crystal, space group, functional, volume [Å³ per atom], experimental value
MgTa2Rh3, P4/mmm, r2SCAN meta-GGA, 15.5, -
Ba3SbP, P21/c, r²SCAN+rVV10, 39.5, -
LiSrPdF6, C2, r2SCAN meta-GGA, 14.1, -
ordered Cs0.5Rb0.5VCl4, R-3, r²SCAN+U+rVV10, 31.5, -
Li2AgSbSe4, I-4, r²SCAN+rVV10, 25.7, -
C2H3K2O5P, P21/c, r²SCAN+rVV10, 12.0, -
MgSnP2O7, P-1, r2SCAN meta-GGA, 12.3, -
RbHP2O6, C2/c, r2SCAN meta-GGA, 14.7, -
Sc5CoCu2, Pbam, r2SCAN meta-GGA, 18.4, -
MnCoP6, C2/m, r2SCAN meta-GGA, 15.0, -
Cs3HI2, P-3m1, r²SCAN+rVV10, 47.3, -
Ti4Ag3, I4/mmm, r2SCAN meta-GGA, 17.1, -
C14H26CuO20S2, P-1, r²SCAN+rVV10, 9.1, -
Rh2AuBe3, P4/mmm, r2SCAN meta-GGA, 11.2, -
Mg3CrN3, Cmcm, r2SCAN meta-GGA, 11.6, -
Cu6GaGe, P-6m2, r2SCAN meta-GGA, 12.3, -
ordered Cs3AuI0.5Br1.5, C2/m, r²SCAN+rVV10, 48.3, -
ordered Ba0.25Sr0.5Ca0.25S, P2/m, r²SCAN+rVV10, 27.6, -
Nb13Au3, Amm2, r2SCAN meta-GGA, 17.9, -
YMo2Fe10, Immm, r2SCAN meta-GGA, 13.7, -
Cr3SBr4Cl3, P3m1, r²SCAN+U+rVV10, 23.4, -
Hf6Cr5Si7, Pnma, r2SCAN meta-GGA, 15.4, -
C18H30N4S2, P-1, r²SCAN+rVV10, 9.0, -
PtUSe4, P2/m, r²SCAN+rVV10, 24.5, -
LaCr2C2, Fddd, r2SCAN meta-GGA, 13.3, -
Rb3Sm2TmTe6, C2/m, r²SCAN+rVV10, 37.2, -
Ta6NbW3, P21/m, r2SCAN meta-GGA, 17.3, -
C16Cl6F4, P21/c, r²SCAN+rVV10, 13.9, -
AgF, I4/mmm, r2SCAN meta-GGA, 15.4, AgF (Fm-3m): volume 14.89 Å³/atom (diffraction)
SrEu2Al2Ge4, C2/m, r2SCAN meta-GGA, 23.4, -
Ba3Mg9Zn2, Immm, r2SCAN meta-GGA, 30.0, -
Be2MnCl6, C2/c, r²SCAN+U, 23.3, -